Cs1 Ga1 O3 Rb2 (space group C2/m, #12) by r2SCAN+rVV10 => net magnetic moment μ 0.00 μ_B/atom
Li1 Mo1 O6 V1 (space group Ama2, #40) by GGA-PBE => atomic volume 30.7 Å3/atom
Cl5 Fe1 O1 Zn2 (space group Amm2, #38) by r2SCAN+U+rVV10 => site magnetic moment (max.) 3.75 μ_B, μ<sub>0M</sub> 0.00 T, energy advantage of parallel spin alignment over the best alternative arrangement -196 meV per magnetic atom
Ga1 Tb1 (space group Cmcm, #63) by GGA-PBE => atomic volume 24.4 Å3/atom; vs measured: volume 24.13 Å³/atom (diffraction)
Cr1 K1 O6 V1 (space group P-1, #2) by GGA-PBEsol => calculated density 3.08 g/cm^3
Cu1 Mn1 Na1 Te2 (space group P-6m2, #187) by HSE => calculated band gap 1.51 eV
Hf1 O6 Re1 Sr2 (space group I4/m, #87) by r²SCAN => E<sub>f</sub> -2.97 eV/atom
S1 Se3 W2 (space group R3m, #160) by r2SCAN+rVV10 => atomic volume 20.1 Å3/atom
Mn1 Nb1 P1 (space group P-62m, #189) by r²SCAN => energy advantage of parallel spin alignment over the best alternative arrangement -217 meV per magnetic atom
H2 O10 P3 V1 (space group P2<sub>1</sub>/c, #14) by r2SCAN+U => atomic volume 11.7 Å3/atom; vs measured: volume 11.56 Å³/atom (diffraction)
Fr2GeTe5 (space group I4/mcm), no spin by r2SCAN+rVV10 => bulk modulus B 18 GPa
Ca1 In2 Pt1 (space group Cmcm, #63) by r²SCAN => calculated density 8.51 g/cm^3, decomposition energy ΔE<sub>d</sub> (compound minus competing phases) -52 meV/atom, crystal binding energy relative to isolated atoms 3.97 eV/atom, density of states at the Fermi level 0.40 per eV per atom
Cs1 F2 La3 O4 (space group P-3m1, #164) by HSE => E<sub>f</sub> -3.45 eV/atom
Ge2 Ir2 Ta1 (space group Pnnm, #58) by r²SCAN => calculated density 15.06 g/cm^3, decomposition energy ΔE<sub>d</sub> (compound minus competing phases) 73 meV/atom, crystal binding energy relative to isolated atoms 6.49 eV/atom, density of states at the Fermi level 0.40 per eV per atom
Br2 H1 Lu1 (space group P6<sub>3</sub>/mmc, #194) by r2SCAN+rVV10 => E<sub>f</sub> -1.67 eV/atom
NaTaO<sub>3</sub> (sodium metatantalate) (space group Im-3, #204) by r²SCAN => net magnetic moment μ 0.00 μ_B/atom